{"compound": "Ti2TaW5", "space_group": "C2/m", "system": "+3% biaxial strain in the (001) plane", "method": "EAM (force field)", "volume per atom [Å³/atom]": 17.1}
{"compound": "titanium iridium silicide TiIrSi", "space_group": "P6̄2m", "method": "optB88-vdW", "volume per atom [Å³/atom]": 14.8}
{"compound": "barium carbonate", "space_group": "R32", "experiment": "BaCO3 (Pnma): volume 15.22 Å³/atom (diffraction)", "method": "PET-OMat-S (machine-learned potential)", "volume per atom [Å³/atom]": 17.6}
{"compound": "Cu4Al", "space_group": "Cmmm", "method": "HSE06", "volume per atom [Å³/atom]": 14.2}
{"compound": "Lu-Ag-Sn compound Lu₂AgSn", "space_group": "Fm3̄m", "method": "rev-vdW-DF2", "volume per atom [Å³/atom]": 23.6}
{"compound": "cubic mercury(II) telluride", "space_group": "F4̄3m", "experiment": "volume 34.01 Å³/atom (diffraction)", "method": "CAM-B3LYP", "volume per atom [Å³/atom]": 35.3}
{"compound": "Ir-Pb compound IrPb", "space_group": "P6₃/mmc", "experiment": "volume 19.21 Å³/atom (diffraction)", "method": "HSE06", "volume per atom [Å³/atom]": 20.7}
{"compound": "Hg₂Ge₂N₃As", "space_group": "C2", "method": "HSE06", "volume per atom [Å³/atom]": 16.6}
{"compound": "strontium dioxide", "space_group": "C2/c", "system": "under 10 GPa", "experiment": "SrO2 (I4/mmm) at ambient pressure: volume 13.76 Å³/atom (diffraction)", "method": "vdW-DF", "volume per atom [Å³/atom]": 13.6}
{"compound": "Sc-Co-Ni-Zn compound Sc₆CoNi₃Zn₂", "space_group": "I4mm", "method": "r2SCAN", "remark": "doubtful: the cells may be in different spin or electronic states, so their differences needn't come from the stated change", "volume per atom [Å³/atom]": 16.4}
{"compound": "SiSn", "space_group": "Fmmm", "method": "SevenNet-l3i5 (machine-learned potential)", "volume per atom [Å³/atom]": 28.9}
{"compound": "Al5Sb3As2", "space_group": "Cm", "method": "MACE-MPA-0 (machine-learned potential)", "volume per atom [Å³/atom]": 27.0}
{"compound": "Na₃WO₃F₃", "space_group": "R3", "system": "+1.2% axial strain in the [0001] direction", "method": "r2SCAN", "volume per atom [Å³/atom]": 13.3}
{"compound": "Ti-Ag-Ga compound Ti₃Ag₂Ga", "space_group": "P4/mmm", "method": "SG4", "volume per atom [Å³/atom]": 15.9}
{"compound": "strontium gold copper arsenide Sr₂AuCuAs₂", "space_group": "P6̄m2", "method": "PBEsol", "volume per atom [Å³/atom]": 23.0}
{"compound": "Y2C electride", "space_group": "R-3m", "experiment": "volume 22.71 Å³/atom (diffraction)", "method": "PBEsol", "volume per atom [Å³/atom]": 22.3}
{"compound": "Ti-Cr compound TiCr₅", "space_group": "C2/m", "method": "MACE-MPA-0 (machine-learned potential)", "volume per atom [Å³/atom]": 12.4}
{"compound": "α-mercury(II) sulfide", "experiment": "volume 23.55 Å³/atom (diffraction)", "method": "LDA", "volume per atom [Å³/atom]": 21.8}
{"compound": "Pt-Co-Al compound Pt₂CoAl₃", "space_group": "P4/mmm", "method": "HISS", "volume per atom [Å³/atom]": 13.1}
{"compound": "Nb-Mo-Pt compound Nb₂MoPt", "space_group": "Fm3̄m", "method": "HSE06", "volume per atom [Å³/atom]": 16.5}
{"compound": "Ti2Rh", "space_group": "I4/mmm", "system": "-1% biaxial strain in the (100) plane", "method": "PET-MAD-S 1.6 (machine-learned potential)", "volume per atom [Å³/atom]": 15.1}
{"compound": "SrZrAs2O8", "space_group": "C2/m", "system": "at 8 GPa", "method": "PET-OMAD-S+D3(BJ) (machine-learned potential)", "volume per atom [Å³/atom]": 12.7}
{"compound": "magnesium mercury sulfide MgHgS₂", "space_group": "R3̄m", "method": "MACE-MPA-0 (machine-learned potential)", "volume per atom [Å³/atom]": 25.0}
{"compound": "Co2Ir2Ni", "space_group": "Cm", "method": "PBEsol", "volume per atom [Å³/atom]": 11.8}
{"compound": "hafnium nickel silicide HfNi₂Si₂", "space_group": "I4/mmm", "system": "-2% axial strain in the [001] direction", "method": "r2SCAN", "volume per atom [Å³/atom]": 13.3}
{"compound": "Al-Co-Ga compound AlCo₂Ga", "space_group": "Fm3̄m", "method": "r2SCAN", "volume per atom [Å³/atom]": 11.4}
{"compound": "Cd₂AsP₃", "space_group": "C2", "method": "r2SCAN", "volume per atom [Å³/atom]": 23.1}
{"compound": "PtTe", "space_group": "R-3m", "experiment": "volume 22.65 Å³/atom (diffraction)", "method": "SCAN+rVV10", "volume per atom [Å³/atom]": 22.4}
{"compound": "Mg-Cu-Ga compound Mg₄CuGa", "space_group": "I422", "method": "LDA", "volume per atom [Å³/atom]": 18.1}
{"compound": "Nb-W-Mo compound NbWMo₂", "space_group": "P4/mmm", "method": "OFR2", "volume per atom [Å³/atom]": 16.0}
{"compound": "magnesium zirconium silicide MgZr₂Si", "space_group": "P4/mmm", "method": "r2SCAN", "volume per atom [Å³/atom]": 19.3}
{"compound": "potassium palladium oxide K₂PdO₃", "space_group": "C2/m", "method": "SevenNet-0 (machine-learned potential)", "volume per atom [Å³/atom]": 14.9}